DFT results

Calculations on Ti3VO6 [R3] with r²SCAN+rVV10 yield a density of states within about 0.4 eV of the Fermi energy of 0.374 states/eV per atom, an electron spin polarization in an energy window around E_F of -54.45 %, a highest spin moment of any atom of 1.902 μB and a ΔH_mix relative to V2O3 (R-3c) and Ti2O3 (R-3c) of -41.71 meV per atom.
Calculations on rutile GeO2 [P42/mnm] (-1.5% biaxial strain in the (110) plane) with OFR2 yield a V/N of 9 Å3/atom. When unstrained GeO2 (P42/mnm) is measured, the volume is 9.21 Å³/atom (diffraction).
With r2SCAN, we obtain for CaMgRh2N2 [P4/mmm] (remark: doubtful: the cell and its end members may not have kept one structure) a ΔH_mix relative to CaRhN (P4/mmm) and MgRhN (P4/mmm) of 90.76 meV per atom.
Calculations on rhombohedral yttrium indium selenide (Y2InSe) [R-3m] with r²SCAN+SOC yield a ΔH_f of -1.3 eV atom⁻¹.
Calculations on tetragonal mercury thallium chloride (HgTl2Cl2) [I4/mmm] with LDA yield a V/N of 32 Å3/atom.
Calculations on orthorhombic NiPtGeSi [Pmm2] (under an applied pressure of 2.5 GPa) with HSEsol yield a calculated VBM–CBM gap of 0.0 eV.
With SevenNet-l3i5 (machine-learned potential), we obtain for PtS [P42/m] (+1.5% biaxial strain in the (001) plane) a lowest zone-centre optic mode frequency (negative when imaginary) of 71.00 1/cm.
Calculations on rhombohedral ZnCd5SSe5 [R3] with PBEsol (remark: doubtful) yield an ε_s of 11.